- NiTi (P31m, no. 157), -2% uniaxial deformation along [0001]: GGA-PBEsol length of lattice vector a 7.219 Å, c 5.180 Å, crystallographic density D_x 6.812 g/cm^3, average nearest-neighbor distance ⟨d_NN⟩ 2.460 Å, shortest Ni nearest-neighbour distance 2.415 Å, longest Ni–X distance (X = first-shell neighbor) 2.818 Å [observed: unstrained NiTi (phase not stated): density 6450 kg/m³]
- La2NiCuGe2 (P-6m2, no. 187), (0001) biaxial strain, ε = +1%: GGA-PBEsol length of lattice vector a 4.202 Å, c 8.291 Å, crystallographic density D_x 7.141 g/cm^3, average nearest-neighbor distance ⟨d_NN⟩ 2.667 Å, shortest Ge nearest-neighbour distance 2.426 Å, longest Ge–X distance (X = first-shell neighbor) 2.426 Å
- Ag2AsOF5 (Imm2), +2% biaxial strain in the (001) plane: HSE06 hybrid DFT length of lattice vector a 6.476 Å, b lattice parameter 8.004 Å, c 6.366 Å, crystallographic density D_x 4.043 g/cm^3, average nearest-neighbor distance ⟨d_NN⟩ 1.863 Å, shortest F nearest-neighbour distance 1.770 Å
- Cd2Zn5Te7 (R3m, no. 160), (0001) biaxial strain, ε = +0.5%: r2SCAN meta-GGA length of lattice vector a 4.425 Å, c 75.81 Å, crystallographic density D_x 5.600 g/cm^3, average nearest-neighbor distance ⟨d_NN⟩ 2.672 Å, shortest Te nearest-neighbour distance 2.642 Å, longest Te–X distance (X = first-shell neighbor) 2.823 Å
- Cr2GaC MAX phase (P63/mmc), -1% biaxial strain in the (0001) plane: r2SCAN meta-GGA length of lattice vector a 2.826 Å, c 12.50 Å, crystallographic density D_x 7.137 g/cm^3, average nearest-neighbor distance ⟨d_NN⟩ 2.120 Å, shortest C nearest-neighbour distance 1.953 Å, longest C–X distance (X = first-shell neighbor) 1.953 Å [observed: unstrained Cr2GaC (P63/mmc): a = 2.88, c = 12.61 Å, density 6.81 g/cm³ (theoretical density from lattice parameters)]
- TaRhCoZn (I-4m2, no. 119): r2SCAN meta-GGA length of lattice vector a 4.024 Å, c 6.735 Å, crystallographic density D_x 12.43 g/cm^3, average nearest-neighbor distance ⟨d_NN⟩ 2.623 Å
- PdAu2In (P3m1, no. 156): r2SCAN meta-GGA length of lattice vector a 3.106 Å, c 8.710 Å, crystallographic density D_x 14.04 g/cm^3, average nearest-neighbor distance ⟨d_NN⟩ 2.783 Å, shortest In nearest-neighbour distance 2.731 Å, longest In–X distance (X = first-shell neighbor) 3.106 Å
- NiCo2Ge2 (Pmma, no. 51): GGA-PBEsol length of lattice vector a 4.907 Å, b lattice parameter 3.767 Å, c 6.568 Å, crystallographic density D_x 8.803 g/cm^3, average nearest-neighbor distance ⟨d_NN⟩ 2.359 Å